compound, space group, functional, formation energy [eV/atom], measured
tetragonal RbCaRh4P4, P4/mmm, r2SCAN, -0.9, -
ilmenite-type calcium metaplumbate, R-3, r²SCANh, -1.9, -
orthorhombic Ag3F8, Cmce, r2SCAN, -1.2, -
hexagonal RbLiTe, P63/mmc, r2SCAN, -1.2, -
hexagonal TaPd6Tl, P-6m2, PBE, -0.3, -
orthorhombic barium monouranate (BaUO4), Pbcm, r2SCAN, -3.4, formation enthalpy = -1988 kJ/mol
orthorhombic perovskite sodium nickel trifluoride, -, r²SCAN+rVV10, -2.6, -
monoclinic TaOI2, C2/m, HSE06+D3, -1.4, -
rhombohedral Na6LiF7, R-3, PBE, -2.7, -
rhombohedral Ba2CaC6O6N6, R-3, r2SCAN, -1.4, -
orthorhombic Fe3VO6, Pna21, r²SCAN+U, -1.9, -
tetragonal MgBeI4, I41/a, r2SCAN, -0.9, -
trigonal disodium hexahydroxoplatinate (Na2Pt(OH)6), P-3, r²SCAN+rVV10, -1.2, -
Pb3VO5, Cmcm, r²SCAN+U, -1.8, -
LiLuGe, P63/mmc, r2SCAN, -0.7, -
tetragonal Cs2AgSr2I5, P4/mmm, rev-vdW-DF2, -1.3, -
orthorhombic NbPtB, Pnma, r2SCAN, -0.6, -
trigonal bismuth oxytelluride (Bi2O2Te), P-3m1, r²SCAN+D4, -0.9, -
BaAg2TiS4, I-42m, r2SCAN, -1.3, -
hexagonal CaPd2, P63/mmc, r2SCAN, -0.7, -
Tl2PdI4Br2, P21/c, r²SCAN+rVV10, -0.5, -
orthorhombic Rh2TaSbO8, Imm2, r2SCAN, -1.7, -
Cs2Sn4Se9, C2, r²SCAN+rVV10, -0.7, -
orthorhombic Tl2HgO2, Cmce, rev-vdW-DF2, -0.5, -
monoclinic Na2EuScO4, Cm, r2SCAN, -2.8, -
cubic ordered Rb0.5Li0.5Si, Fd-3m, r2SCAN, -0.1, -
orthorhombic LaRhGe, Pnma, r2SCAN, -0.9, -
trigonal ordered CuCr2Te1.5Se1.5, P31m, r²SCAN+rVV10, -0.4, -
tetragonal ScTaOs2, P4/mmm, r2SCAN, -0.6, -
orthorhombic CsAuSb, Cmce, r2SCAN, -0.6, -
CaNi3Mn4O12, Im-3, r2SCAN, -1.9, -
monoclinic distrontium silicate (Sr2SiO4), C2/m, PBE, -3.0, "Sr2SiO4 (phase not stated): formation enthalpy = -2302.9 kJ/mol, or -3.4097 eV/atom (298 K)"